Computed values

compound; space group; theory; volume [Å³ per atom]; measured
hexagonal GaGeV2; P63/mmc; LDA; 14.9; -
orthorhombic BiNa2Rb; Cmcm; MACE-MPA-0 (machine-learned potential); 42.4; -
SrCl2; R-3m; rev-vdW-DF2; 29.6; SrCl2 (Fm-3m): volume = 28.30 Å³/atom (diffraction)
SrTaBiO6; P312; MACE-MPA-0 (machine-learned potential); 15.9; -